Simulation summary

formula & space group & case & theory & remark & result & measured \\
\hline
MgHgZnS3 & P3m1 & - & GW (G0W0 from PBE) & - & theoretical Eg^dir 1.599 eV & - \\
In3AlN4 & Cmmm & - & GGA-PBE & without LO-TO splitting & top zone-centre optical mode 580 cm⁻¹ & - \\
trigonal AlGa2N3 & P3m1, No. 156 & biaxially strained by +0.75% in the (0001) plane & HSE06@PBE & - & theoretical Eg^dir 3.638 eV & AlGa2N3 (alloy, P63mc): band gap 4.09 eV (film, photoluminescence peak) \\
Ce2Pt2CdPb & Cm & +4.5% biaxial strain in the (001) plane, other dimensions held & MACE-MPA-0 (machine-learned potential) & - & total energy per atom referenced to zero strain 39.80 meV per atom; average in-plane normal stress (+ tensile, − compressive) 4.971 GPa & - \\